First-principles data

Formula & Symmetry & Case & Theory & Result & expt. \\
\hline
Al$_3$BP$_4$ & Cm & (010)-oriented surface, thickness t = 7.4 Å & PBE0@PBE & calculated smallest direct gap 3.045 eV & - \\
NbWS4 & Pm & sheet, 1 layer & PBE+D3(BJ) & average nearest-neighbour interatomic distance 2.431 Å; distance between the outermost atomic planes 3.172 Å; unit-cell edge length a 3.233 Å; b-axis lattice constant 11.24 Å & - \\
TiIrSi2 & Pmc21 & - & GGA-PBE & E$_f$ -0.53 eV/atom & - \\
Al3GaAs2Sb2 & P3m1 & - & LDA & ΔE$_{mix}$ vs. P3m1 Ga$_2$AsSb and P3m1 Al$_2$AsSb 2.948 meV/atom & - \\
BaScO2I & C2/c & Te substituting for I, 1 in 6 & HSE03 & calculated widest band gap in the vicinity of the Fermi level 2.341 eV; calculated occupied-unoccupied gap 0.656 eV; total magnetic moment per cell 1 μB; maximum atom-resolved spin moment 0.618 μB & - \\
WRu3O8 & Pmmm & - & r²SCAN & average DOS within approximately ±0.4 eV of the Fermi level 0.659 states/eV per atom & - \\
L12 AlCo$_3$ & - & - & PET-OMat-S (machine-learned potential) & bulk modulus 171 GPa & - \\
Li4CdP2 & R-3m & - & PBE+D3(BJ) & electron effective mass m* 0.54 mₑ & - \\
PtSeTe & P3m1 & neutral V$_{\mathrm{Pt}}$, supercell size: 27 atoms, reference: pure elements & GGA-PBEsol & formation enthalpy 1.86 eV & - \\
MnP-type PtGe & Pnma & - & GGA-PBEsol & average volume per atom 16.2 A^3/atom & volume = 16.14 Å³/atom (diffraction) \\
lutetium aluminum gallium oxide (LuAlGa$_2$O$_6$) & Cm & - & MACE-MPA-0+D3(BJ) (machine-learned potential) & E$_f$ -2.78 eV/atom & - \\
NaCrO$_2$ (sodium chromium oxide) & C2/m & - & SCAN & calculated widest band gap in the vicinity of the Fermi level 2.987 eV; calculated occupied-unoccupied gap 2.987 eV & - \\